Relaxed structures from a DFT study of interstitial Pt in BN (P63/mmc)

They can include metastable forms and reference structures, such as a clean host or a free molecule. Learned potentials proposed many of the starting structures, and made any amorphous part.

A periodic cell (B48N48Pt, charge -3, net moment 1 μB), relaxed in r2SCAN+rVV10 with forces of up to 0.35 eV/Å left:
97
Lattice="3.7508 -6.4965 6.5286 -7.5016 0 6.5286 -5.001 -8.662 0" pbc="T T T"
N -5.005 -5.748 1.717
B -3.752 -5.036 1.714
N -3.758 -3.598 1.68
B -2.525 -7.213 1.81
N -2.503 -5.758 1.751
B -1.252 -5.013 1.788
B -2.506 -2.873 1.845
B -5.003 -7.193 1.889
N -1.265 -3.592 1.929
B -0.003 -2.752 1.934
N -2.509 -1.44 1.926
B -3.855 -9.423 1.959
N -6.247 -7.91 1.965
N -3.759 -7.909 1.971
B -1.148 -0.761 1.962
N -4.999 -10.099 2.845
B -5.001 -10.09 4.458
B -6.262 -3.604 4.598
N -5.007 -2.871 4.703
B -5.008 -1.414 4.66
B -7.503 -5.761 4.828
N -6.25 -5.042 4.783
B -3.77 -12.255 4.903
N -5.004 -11.548 4.923
N -2.504 -11.535 4.893
B -7.501 -10.073 4.908
B -2.505 -10.08 4.921
N -8.77 -9.362 4.874
N -6.272 -9.36 4.914
N -3.731 -9.361 4.917
N -1.235 -9.364 4.937
B -8.759 -7.921 4.868
B -6.261 -7.941 4.931
B -1.243 -7.921 4.939
N -7.513 -7.195 4.942
N -5.003 -7.205 4.943
N 0.006 -7.204 4.852
B -5.003 -5.768 4.89
B 0.002 -5.76 4.91
N -3.754 -5.034 4.919
N 1.252 -5.046 4.873
B -3.755 -3.583 4.859
B -1.237 -3.587 4.947
N -2.505 -2.867 4.923
B -3.747 -7.943 4.952
N -2.494 -7.2 4.997
B -2.5 -5.759 4.978
N -1.251 -5.042 4.992
Pt -7.505 -1.401 6.812
N -5.005 -10.092 8.014
N -2.5 -10.09 8.032
B -6.259 -9.371 8.042
B -3.753 -9.368 8.009
N -3.75 -7.923 8.001
B -5.004 -7.197 8.049
N -6.244 -12.262 8.096
N -3.747 -12.259 8.148
B -7.497 -11.536 8.123
B -4.994 -11.536 8.067
B -2.499 -11.533 8.137
N -7.509 -10.092 8.13
B -1.247 -9.371 8.102
N -6.26 -7.924 8.054
N -1.241 -7.93 8.095
B -2.491 -7.207 8.057
N -2.494 -5.76 8.055
N -5.003 -5.75 8.084
B -3.747 -5.037 8.094
B -1.234 -5.049 8.112
N -8.759 -7.927 8.246
B -7.514 -7.197 8.16
N -7.503 -5.753 8.225
N 0.011 -5.765 8.21
B -6.253 -5.007 8.238
N -3.738 -3.599 8.171
B -3.723 -13.713 8.283
B -8.779 -9.381 8.269
B 0.026 -7.22 8.255
B -4.994 -2.875 8.347
N -9.996 -10.105 8.448
N -6.237 -3.591 8.422
N -3.75 -9.417 10.887
N -5.033 -7.183 10.943
N -2.469 -7.176 10.94
B -7.497 -14.423 11.138
B -4.988 -10.099 11.104
N -8.757 -13.697 11.212
N -6.245 -9.365 11.204
B -6.247 -7.911 11.171
B -3.746 -7.941 11.151
B -5.016 -5.767 11.179
N -6.255 -13.692 11.309
B -8.763 -12.258 11.346
B -6.254 -12.253 11.326
N -5.002 -11.537 11.279
N -7.504 -11.53 11.352
B -7.491 -10.082 11.357

A periodic cell (B48N48Pt), relaxed in r2SCAN+rVV10 with forces of up to 0.40 eV/Å left:
97
Lattice="3.7508 -6.4965 6.5286 -7.5016 0 6.5286 -5.001 -8.662 0" pbc="T T T"
N -0.026 -1.511 1.184
N -3.748 -7.988 1.285
B -1.257 -0.773 1.378
B -5.018 -7.256 1.464
N -1.251 -3.654 1.536
N -2.5 -1.488 1.549
N -5.001 -5.82 1.596
N -2.496 -5.821 1.582
B -3.747 -5.099 1.621
B -1.246 -5.095 1.59
B -2.5 -2.932 1.587
N -3.747 -3.656 1.672
Pt -3.727 -8.691 3.288
N -4.984 -2.894 4.849
B -4.986 -1.449 4.821
B -3.739 -12.266 4.932
N -8.739 -9.382 4.857
B -8.737 -7.94 4.881
B -7.488 -5.776 4.941
N 1.262 -5.048 4.885
B -6.237 -3.611 4.866
B -3.736 -3.617 4.942
N -2.487 -2.886 4.936
N -4.988 -11.541 4.973
N -2.486 -11.545 4.954
B -7.493 -10.103 4.952
N -7.488 -7.218 4.979
N 0.014 -7.213 5.011
B 0.013 -5.769 4.975
N -6.239 -5.05 4.972
N -1.236 -5.046 5.025
B -1.238 -3.605 4.97
B -5.008 -10.104 5.093
B -2.464 -10.107 5.098
N -6.252 -9.378 5.106
N -1.22 -9.378 5.142
B -4.999 -5.766 5.149
N -3.738 -5.054 5.09
B -6.245 -7.93 5.152
B -1.228 -7.929 5.188
B -2.48 -5.766 5.172
N -3.734 -9.381 5.279
B -3.742 -7.889 5.342
N -5.016 -7.19 5.365
N -2.464 -7.193 5.381
N -9.971 -10.174 7.732
B -11.25 -9.48 7.759
B -8.74 -9.433 7.937
B -7.507 -2.936 7.922
N -2.509 -14.481 7.952
N -8.735 -7.984 7.975
B -9.981 -7.26 7.997
N -6.249 -3.648 8.008
B -4.989 -2.935 7.951
B -3.75 -13.758 8.111
N -7.497 -10.144 8.112
B -7.495 -7.26 8.133
N -3.745 -3.648 8.123
N -6.249 -12.309 8.219
N -3.75 -12.313 8.19
B -7.497 -11.586 8.153
B -4.999 -11.587 8.229
B -2.499 -11.592 8.202
B -6.248 -9.421 8.211
N -6.248 -7.978 8.232
B 0.006 -7.258 8.184
N -7.497 -5.814 8.154
N -5 -5.807 8.244
N 0.001 -5.813 8.181
B -6.248 -5.085 8.152
B -3.748 -5.087 8.227
B -1.249 -5.091 8.231
N -4.996 -10.143 8.262
N -2.498 -10.149 8.268
B -3.746 -9.419 8.287
B -1.245 -9.426 8.25
N -3.746 -7.975 8.302
N -1.242 -7.982 8.272
B -4.999 -7.252 8.27
B -2.492 -7.255 8.288
N -2.499 -5.811 8.277
B -7.491 -14.438 11.332
N -3.736 -9.385 11.34
B -3.741 -7.941 11.33
N -4.993 -7.216 11.346
N -2.486 -7.221 11.316
N -8.74 -13.71 11.357
N -6.239 -13.717 11.363
B -8.736 -12.266 11.416
B -6.236 -12.272 11.393
N -7.484 -11.546 11.43
N -4.985 -11.549 11.404
B -4.986 -10.106 11.387
N -6.235 -9.382 11.436
B -6.241 -7.938 11.434
B -4.99 -5.773 11.366
B -7.483 -10.102 11.51

A periodic cell (B48N48Pt), relaxed in r2SCAN+rVV10 with forces of up to 0.37 eV/Å left:
97
Lattice="3.7508 -6.4965 6.5286 -7.5016 0 6.5286 -5.001 -8.662 0" pbc="T T T"
N -3.708 -7.911 1.174
N 0.03 -1.442 1.282
B -4.968 -7.214 1.356
B -1.239 -0.71 1.427
N -4.973 -5.781 1.532
N -2.472 -5.776 1.52
B -3.723 -5.057 1.55
N -1.221 -3.612 1.532
N -2.477 -1.448 1.528
B -1.224 -5.057 1.561
N -3.724 -3.614 1.605
B -2.474 -2.892 1.554
Pt -4.455 -9.706 3.238
B -6.241 -3.597 4.827
N -4.987 -2.882 4.822
B -4.989 -1.437 4.811
N -8.742 -9.378 4.881
N -1.252 -9.385 4.927
B -8.742 -7.935 4.873
B -1.253 -7.94 4.925
N -0.002 -7.218 4.875
B -7.49 -5.766 4.888
B 0.002 -5.775 4.935
N -6.243 -5.04 4.887
N -3.749 -5.048 4.934
N 1.251 -5.05 4.933
B -3.739 -3.603 4.915
N -2.496 -11.557 5.042
B -2.491 -10.117 5.024
N -7.496 -7.21 4.958
N -2.503 -7.215 4.972
B -5.001 -5.767 4.976
B -2.5 -5.769 4.959
N -1.248 -5.055 4.986
N -2.495 -2.88 5.042
B -3.751 -12.28 5.112
B -7.507 -10.096 5.092
B -6.26 -7.931 5.146
B -3.758 -7.917 5.073
N -5.008 -7.203 5.127
B -1.253 -3.618 5.135
N -3.765 -9.386 5.189
N -5.006 -11.587 5.339
B -5.045 -10.136 5.311
N -6.284 -9.37 5.334
N -9.929 -10.127 7.743
B -11.168 -9.365 7.775
N -2.48 -14.426 7.915
B -9.969 -7.214 7.916
B -4.962 -2.898 7.934
B -8.712 -9.399 7.979
N -8.728 -7.95 8.029
N -6.216 -3.624 7.965
B -7.467 -2.908 7.984
B -3.725 -13.72 8.096
B 0.024 -7.225 8.13
N -7.479 -5.783 8.135
B -6.226 -5.062 8.111
N -3.727 -3.622 8.115
N -6.231 -12.284 8.248
N -3.726 -12.281 8.208
B -7.479 -11.561 8.187
B -2.474 -11.563 8.169
N -7.477 -10.118 8.184
N -2.475 -10.119 8.215
B -6.231 -9.395 8.246
B -1.226 -9.393 8.177
N -3.73 -7.954 8.237
N -6.234 -7.949 8.241
N -1.226 -7.95 8.179
B -7.483 -7.229 8.153
B -4.982 -7.229 8.234
B -2.479 -7.23 8.21
N -4.981 -5.786 8.189
N -2.48 -5.787 8.203
N 0.024 -5.782 8.155
B -3.73 -5.064 8.179
B -1.228 -5.065 8.209
B -4.979 -11.564 8.253
N -4.979 -10.118 8.28
B -3.727 -9.397 8.256
B -7.49 -14.427 11.309
N -8.745 -13.708 11.335
N -6.237 -13.706 11.321
B -6.242 -12.264 11.348
N -3.743 -9.373 11.335
B -3.741 -7.928 11.307
N -4.997 -7.21 11.333
N -2.488 -7.209 11.29
B -8.748 -12.269 11.418
N -7.497 -11.544 11.377
N -4.99 -11.543 11.367
B -7.496 -10.102 11.396
B -4.993 -10.1 11.352
N -6.246 -9.378 11.366
B -6.249 -7.934 11.364
B -4.997 -5.765 11.366
